DFT results

At the GGA-PBEsol level, Heusler LiAg2In [Fm-3m] shows a c44 of 45.31 GPa, an intraband plasma frequency ωp (isotropic average) of 8.224 eV, a bulk resistivity × MFP, directional mean of 9.412 10⁻¹⁶ Ω m² and a Poisson's ratio (Voigt–Reuss–Hill average) of 0.375.

According to PET-OMat-S (machine-learned potential), AgLiCl2 [P4/mmm] has a c44 of 11.95 GPa.

According to GFN1-xTB (tight binding), SiC [P-6m2] has a c44 of 94.71 GPa.

At the GFN1-xTB (tight binding) level, Bi2Te3 [R-3m] shows a c44 of 40.07 GPa and a Poisson's ratio (Voigt–Reuss–Hill average) of 0.362. In experiments on Bi2Te3 (R-3m), the C44 is 27.38 GPa (single crystal, 300 K).

According to PET-MAD-S 1.6 (machine-learned potential), Zn2AsBr [P3m1] has a c44 of 6.96 GPa and a Poisson's ratio (Voigt–Reuss–Hill average) of 0.291.

At the PET-MAD-S 1.6 (machine-learned potential) level, PbSi5Ge6 [P3m1] shows a c44 of 34.31 GPa, a Poisson's ratio (Voigt–Reuss–Hill average) of 0.264, a longitudinal acoustic velocity (polycrystalline average) of 5.067 km/s, a speed of sound (shear waves, polycrystal) of 2.869 km/s and a Debye temperature derived from elastic moduli of 334.3 K.

At the MACE-MPA-0 (machine-learned potential) level, Ga2AlN2As [I-4m2] (remark: doubtful: it relaxed to a cell whose proportions differ from the given one's by over 8%) shows a c44 of 37.68 GPa.

According to rigid-ion Morse (force field), MgZn4O5 [I-4m2] has a c44 of 66.10 GPa, a Poisson's ratio (Voigt–Reuss–Hill average) of 0.385, a longitudinal acoustic velocity (polycrystalline average) of 6.113 km/s, a speed of sound (shear waves, polycrystal) of 2.647 km/s and a Debye temperature derived from elastic moduli of 391.7 K.

According to MACE-MPA-0 (machine-learned potential), GaInLa2O6 [R3] has a c44 of 39.70 GPa.

At the r²SCAN level, In [I4/mmm] (remark: doubtful: it relaxed to a cell whose proportions differ from the given one's by over 8%) shows a c44 of 0.13 GPa. Measurements on it find a C44 of 6.55 GPa (single crystal, 293 K).

According to SevenNet-0 (machine-learned potential), MnVSb2 [P-3m1] has a c44 of 61.57 GPa and a Poisson's ratio (Voigt–Reuss–Hill average) of 0.376.

According to PET-MAD-S 1.6 (machine-learned potential), LuAgS2 [R-3m] has a c44 of 4.52 GPa and a Poisson's ratio (Voigt–Reuss–Hill average) of 0.413.

At the GGA-PBEsol level, fcc Ir [Fm-3m] shows a c44 of 285.7 GPa, a Poisson's ratio (Voigt–Reuss–Hill average) of 0.240, a longitudinal acoustic velocity (polycrystalline average) of 5.599 km/s, a speed of sound (shear waves, polycrystal) of 3.276 km/s and a Debye temperature derived from elastic moduli of 448.3 K. As measured, it has a C44 of 256 GPa (fcc, 298 K), a Poisson's ratio of 0.26 (fcc, 293 K), a longitudinal speed of sound of 5.444 km/s (298 K, quasi-isotropic), a transverse speed of sound of 3050 m/s (fcc) and a Debye temperature of 420 K (cubic).

According to PET-MAD-S 1.6 (machine-learned potential), AlGa2PAs2 [I-4m2] has a c44 of 54.62 GPa, a Poisson's ratio (Voigt–Reuss–Hill average) of 0.246, a Vickers hardness (empirical model) of 6.428 GPa, a longitudinal acoustic velocity (polycrystalline average) of 5.371 km/s, a speed of sound (shear waves, polycrystal) of 3.119 km/s and a Debye temperature derived from elastic moduli of 367.9 K.

According to MACE-MPA-0 (machine-learned potential), Al2LaScO6 [P-3m1] has a c44 of 121.3 GPa, a Poisson's ratio (Voigt–Reuss–Hill average) of 0.319, a longitudinal acoustic velocity (polycrystalline average) of 7.183 km/s, a speed of sound (shear waves, polycrystal) of 3.706 km/s and a Debye temperature derived from elastic moduli of 539.5 K.

At the GGA-PBE level, wurtzite InSb (remark: doubtful) shows a c44 of 15.29 GPa, a Poisson's ratio (Voigt–Reuss–Hill average) of 0.289, a Vickers hardness (empirical model) of 2.706 GPa, a longitudinal acoustic velocity (polycrystalline average) of 3.350 km/s, a speed of sound (shear waves, polycrystal) of 1.825 km/s and a Debye temperature derived from elastic moduli of 182.7 K. As measured, InSb (F-43m) has a Knoop hardness of 2.2 GPa, a longitudinal speed of sound of 3.7 km/s, a transverse speed of sound of 1.91 km/s (293 K) and a Debye temperature of 207 K. As measured, InSb (sphalerite, F-43m) has a Poisson's ratio of 0.27.

According to SevenNet-l3i5 (machine-learned potential), IrNiGe [P4/nmm] has a c44 of 17.36 GPa, a Poisson's ratio (Voigt–Reuss–Hill average) of 0.433, a longitudinal acoustic velocity (polycrystalline average) of 4.770 km/s, a speed of sound (shear waves, polycrystal) of 1.638 km/s and a Debye temperature derived from elastic moduli of 233.0 K.

According to SevenNet-l3i5 (machine-learned potential), HfAl2SrO6 [P4/mmm] has a c44 of 123.3 GPa, a Poisson's ratio (Voigt–Reuss–Hill average) of 0.246, a longitudinal acoustic velocity (polycrystalline average) of 7.102 km/s, a speed of sound (shear waves, polycrystal) of 4.123 km/s and a Debye temperature derived from elastic moduli of 628.1 K.

According to r²SCAN, CsCl-type LiHg [Pm-3m] has a c44 of 29.12 GPa, a Poisson's ratio (Voigt–Reuss–Hill average) of 0.283, a longitudinal acoustic velocity (polycrystalline average) of 2.523 km/s, a speed of sound (shear waves, polycrystal) of 1.388 km/s and a Debye temperature derived from elastic moduli of 175.1 K.

According to PET-OMat-S (machine-learned potential), Al2Ga3As4P [R3m] has a c44 of 35.95 GPa, a Poisson's ratio (Voigt–Reuss–Hill average) of 0.243, a Vickers hardness (empirical model) of 6.126 GPa, a longitudinal acoustic velocity (polycrystalline average) of 5.290 km/s, a speed of sound (shear waves, polycrystal) of 3.084 km/s and a Debye temperature derived from elastic moduli of 357.5 K.

According to rigid-ion Morse (force field), CoMgO2 [P3m1] (remark: not the ground state) has a c44 of 39.93 GPa, a Poisson's ratio (Voigt–Reuss–Hill average) of 0.377, a longitudinal acoustic velocity (polycrystalline average) of 6.329 km/s, a speed of sound (shear waves, polycrystal) of 2.812 km/s and a Debye temperature derived from elastic moduli of 412.3 K.

At the PET-OMAD-S (machine-learned potential) level, YAl4N5 [I4/m] shows a c44 of 135.5 GPa, a Poisson's ratio (Voigt–Reuss–Hill average) of 0.244, a longitudinal acoustic velocity (polycrystalline average) of 9.676 km/s, a speed of sound (shear waves, polycrystal) of 5.627 km/s and a Debye temperature derived from elastic moduli of 871.4 K.

At the GFN1-xTB (tight binding) level, InGa2PAs2 [I-4m2] shows a c44 of 30.50 GPa.

According to PET-OMat-S (machine-learned potential), Re3FeSi4 [R3] has a c44 of 90.83 GPa, a Poisson's ratio (Voigt–Reuss–Hill average) of 0.315, a longitudinal acoustic velocity (polycrystalline average) of 5.572 km/s, a speed of sound (shear waves, polycrystal) of 2.896 km/s and a Debye temperature derived from elastic moduli of 407.4 K.